Computed values

MgPt2In [P4/mmm, no. 123] by SOGGA (remark: without LO-TO splitting) -> maximum zone-center phonon frequency (no LO-TO splitting) 328 1/cm
pyrite-type GeO2 by SevenNet-l3i5 (machine-learned potential) -> volume per atom 9 Å3/atom; vs lab value: GeO2 (P42/mnm): volume 9.26 Å³/atom (diffraction)
Cs2Na2TiTe4 [C222, no. 21] by DFT (LDA) (remark: doubtful) -> electron effective mass m* 1.80 m0
Na3MoO3F3 [R3, no. 146], (0001) biaxial strain, ε = -4.5% by LDA+U -> calculated Eg (direct) 4.411 eV